Calculated properties

* In2Al3GaSe4S2, two-dimensional (2D) nanosheet: HSE06@PBE (remark: doubtful) IP 6.31 eV
* MoReS4, neutral Vac_Mo in a sheet, 36-atom host supercell, chemical potentials taken from the elemental phases: DFT-PBE (remark: doubtful: it includes the strain energy of another functional's geometry) E_f 1.88 eV
* WN [P3m1], under +1% of biaxial strain in the (0001) plane: DFT-PBE electronic density of states near the Fermi level (within about 0.4 eV) 0.504 states/eV per atom
* orthorhombic ordered AlP0.5As0.5 (100) surface [Pmn2_1], slab thickness = 3.9 Å: rSCAN IP 6.14 eV
* orthorhombic antimony(III) oxide (Sb2O3) [Pccn]: MACE-MPA-0 (machine-learned potential) formation energy -1.50 eV atom⁻¹ [experiment: formation enthalpy = -708.7 kJ/mol, or -1.469 eV/atom (298 K, assessed thermochemical value)]
* 4H-Ag [P63/mmc], neutral Ag interstitial, 36-atom cell: DFT-PBEsol (remark: doubtful) electronic density of states near the Fermi level (within about 0.4 eV) 0.251 states/eV per atom
* Ti2AlC MAX phase [P63/mmc], neutral Ti vacancy, 32-atom cell: DFT (LDA) electronic density of states near the Fermi level (within about 0.4 eV) 0.560 states/eV per atom
* orthorhombic platinum digermanide (PtGe2) [Pnnm], (001) surface plane, slab thickness = 7.3 Å: DFT (r2SCAN) (remark: doubtful) electronic density of states near the Fermi level (within about 0.2 eV) 0.442 states/eV per atom